compound; space group; system; lab value; theory; result
TaNbGeSi₃; P4mm, no. 99; -; -; r2SCAN; net magnetic moment μ 0.00 μB/atom
Ti₃Ru₂O₁₁; C2/c, no. 15; -; -; r2SCAN, with HSE06's ε∞; "ω_max(Γ) with LO–TO splitting 831 cm⁻¹; highest principal index of refraction 3.65"
Ag₃CuSi₂Te₆; P1, no. 1; temperature: 300, bands: hse06, carriers: holes, doping: 19; -; r2SCAN's bands fitted to HSE06's (with spin-orbit coupling); HSE06 band gap of the underlying bands, including spin–orbit coupling 0.85 eV
HfTaN; P4/nmm, no. 129; -; -; r2SCAN; net magnetic moment μ 0.00 μB/atom
AgScSe₂; I4₁/amd, no. 141; -; -; HSE06; calculated electronic band gap 1.00 eV
RaMoO4; P21/c; temperature: 300; -; Boltzmann equation in r2SCAN+U; "average lattice thermal conductivity at 300 K from the Boltzmann transport equation with r2SCAN+U 0.57 W/mK; minimum over directions of the lattice thermal conductivity κl at 300 K from Boltzmann transport using r2SCAN with a Hubbard U correction 0.46 W/mK; ratio of κph along the most conductive direction to that along the least conductive (300 K, Boltzmann equation, r²SCAN+U) 1.41; mean fractional phonon linewidth ⟨Γ/ω⟩ at T = 300 K from r²SCAN+U 7.1 %; fraction of the lattice thermal conductivity from wave-like tunneling at 300 K in r2SCAN with a Hubbard U correction 61 %"
Th₂BiTe; P4/mmm, no. 123; spin-orbit: if heavy; -; the Boltzmann equation for a metal (r2SCAN, scaled by Ziman's formula, with PBEsol's spin-orbit correction); electrical resistivity due to phonon scattering at 77 K in the Ziman approximation, using r2SCAN with any correction for spin-orbit interaction 9.86 micro-ohm cm
Y₄Se₃S; R3̄m, no. 166; -; -; r2SCAN+rVV10; net magnetic moment μ 0.00 μB/atom
LiGaAs₄; F222, no. 22; -; -; an independent-particle absorption spectrum (r2SCAN+rVV10, shifted to G0W0's gap); "calculated energy of the absorption threshold above the fundamental gap 0.24 eV; optical birefringence at 589 nm 0.740; n at 589 nm 4.05"
schafarzikite-type ZnSb₂O₄; -; -; -; r2SCAN; "modulus of rigidity 18 GPa; Young modulus 49 GPa"
Ba3SnO; Imma; -; Ba3SnO (Pm-3m): volume = 32.34 Å³/atom (diffraction); r2SCAN; average volume per atom 32.7 Å^3/atom
6H-SiC; P63mc; -; density = 3.21 g/cm³ (6H), cohesive energy = 6.34 eV per atom (6H); r2SCAN; "mass density 3.22 g/cm³; energy above the lowest-energy combination of other phases -300 meV per atom; E_coh 6.44 eV per atom"